Computed values

Q: What does r²SCAN give for the Sc4SiN3 (10-10) surface (P63/mmc, no. 194) (remark: on (10−10), next to Sc and Si)?
A: The DFT-r2SCAN reaction barrier for H2 dissociation from the adsorbed molecular precursor is 0.14 eV, the r²SCAN co-adsorption energy of adjacent H2 fragments is -0.34 eV and the H2 dissociation TS energy (r2SCAN) is -0.01 eV.

Task: estimate the r²SCAN result for the MoBi2O6 (110) surface (Aea2, no. 41).
Answer: ionisation energy 6.3 eV

Q: What does r²SCAN give for P at infinite dilution in V3SiC2 (P63/mmc, no. 194)?
A: The C-site substitutional solution enthalpy of P is 1.42 eV, the ΔH_sol(P on C site) at saturation is 2.35 eV and the misfit volume of substitutional phosphorus on the carbon sublattice is 11.9 Å3.

Q: What does evGW0 from r2SCAN give for ZrIn2Se3 (P21/m, no. 11)?
A: The minimum direct band gap (evGW0) is 0.76 eV.

Q: What does r²SCAN give for AlLu3O6 (R-3, no. 148)?
A: The E_form is -3.7 eV atom⁻¹.

Q: What does r²SCAN give for MnNaAs (P4/nmm, no. 129)?
A: The max. atomic moment is 3.96 μB, the magnetisation μ0M is 0.00 T and the energy advantage of parallel spin alignment over the best alternative arrangement is -461 meV per magnetic atom.
As measured, it has an ordered moment of 4.01 μB (for Mn, at 14 K, by neutron diffraction).

Task: estimate the r²SCAN result for a neutral Cu monovacancy (V_{Cu}) in AgCu2Lu2 (P4/mbm, no. 127).
Answer: vacancy-induced change in total magnetic moment 0.00 μB

Task: estimate the r²SCAN result for the (101) surface of NbAu3 (Pmmn).
Answer: surface energy 1.3 J/m²